rVV10 run on CuAlTe2 (space group I-42d), at 1 GPa finished: cell volume per atom = 28.1 A^3/atom
rVV10 run on 3R-molybdenum disulfide, +1% uniaxial strain along [1-100] finished: cell volume per atom = 18.5 A^3/atom; vs lab value: unstrained MoS2 (R3m): volume 17.61 Å³/atom (diffraction)